formula, symmetry, system, method, remark, volume [Å³/atom], experimental value
CdSnGeZnO4, No. 6, -, HSE06, -, 14.9, -
RbIO3, R3m, -, LDA, -, 16.5, RbIO3 (Pm-3m): volume = 18.47 Å³/atom (diffraction)
ZnCd2O3, No. 9, -, BEEF-vdW, -, 15.6, -
W4La2SiGe3C2, No. 107, -, mBEEF, -, 16.4, -
InAlLa2O6, No. 148, -, r²SCAN, -, 12.4, -
Cd3S2Se, Immm, -, PBEsol, -, 20.6, -
Na2TlPS4, I-42m, -, BEEF-vdW, -, 26.1, -
YHOSe, No. 11, -, OFR2, -, 16.3, -
Ti2Al, P-62m, -, LDA, -, 15.8, -
PtPdSe4, P-1, -, optPBE-vdW, -, 21.4, -
CGe, C2/m, -, r²SCAN, -, 12.1, -
La3ScS4, Cmmm, -, PET-OMAD-S (machine-learned potential), -, 22.7, -
WMoS3Te, P3m1, -, rVV10, -, 20.3, -
SnPbS2, No. 11, -, r²SCAN+rVV10, -, 25.0, -
NbTi2, No. 139, -, r²SCAN, -, 17.4, -
TaMn4Ru, F-43m, -, MACE-MPA-0 (machine-learned potential), -, 12.4, -
InRe, No. 191, -, SCAN+rVV10, -, 19.9, -
YbCs2Cl4, No. 139, -, r²SCAN, -, 35.8, -
half-Heusler SnPdZr, -, -, PBEsol, doubtful: two programs disagree under PBEsol, 20.9, volume = 21.05 Å³/atom (diffraction)
AlGa3P4, No. 115, -, PBEsol, -, 20.2, -
ZnMnSi, No. 139, -, HSE06, doubtful, 16.0, -
RuCo2Ni2, R-3m, -, r²SCAN, -, 11.4, -
AlCoVLi, No. 216, -, HSE06, -, 11.5, -
L1₂-ordered AgPt3, -, "(001) biaxial strain, ε = +1.6%", r²SCAN, -, 15.8, unstrained AgPt3 (Pm-3m): volume = 14.83 Å³/atom (diffraction)